DFT results

- ordered Hf₀.₂₅Ti₀.₇₅O₂ (Immm, #71), +1.5% [010] uniaxial strain: r²SCAN (remark: doubtful) mean electron effective mass 1.13 m_e
- tetragonal potassium hexabromostannate(IV), +2% [100] uniaxial strain: MACE-MPA-0 (machine-learned potential) energy relative to the unstrained cell 0.346 meV/atom, uniaxial stress, positive in tension 0.147 GPa
- Al₃LuO₆ (R3, #146), +2.25% isotropic strain within the (11-20) plane: SevenNet-l3i5 (machine-learned potential) volume 10.0 Å³/atom
- zinc monosulfide (ZnS) (P6₃mc, #186), -1% isotropic strain within the (0001) plane: PBEsol lattice constant a 3.751 Å, lattice constant c 49.85 Å, density 4.263 g/cm³, mean distance to the nearest neighbour 2.308 Å, shortest distance from S to its first shell of neighbours 2.308 Å, longest distance from S to its first shell of neighbours 2.320 Å; vs experiment: unstrained ZnS (16-layer polytype, P63mc): a = 3.82, c = 50.08 Å (diffraction); unstrained ZnS (phase not stated): density 4.1 g/cm³ (Ag-activated scintillator)
- calcite-type scandium orthoborate (R-3c, #167): RPBE+U mean electron effective mass 1.49 m_e
- Pb2HfZrO6 (P4/mmm): PBE volume 14.5 Å³/atom
- HfN₃TaTi (P-3m1, #164): PET-OMAD-S (machine-learned potential) elastic constant C44 193.8 GPa, Poisson's ratio (Hill average) 0.289, longitudinal speed of sound in a polycrystal 6.188 km/s, transverse speed of sound in a polycrystal 3.372 km/s, elastic Debye temperature 513.1 K
- HgBr (I4/mmm), +1.6% uniaxial strain along [100], other dimensions held: r2SCAN+D3(BJ) mean electron effective mass 0.36 m_e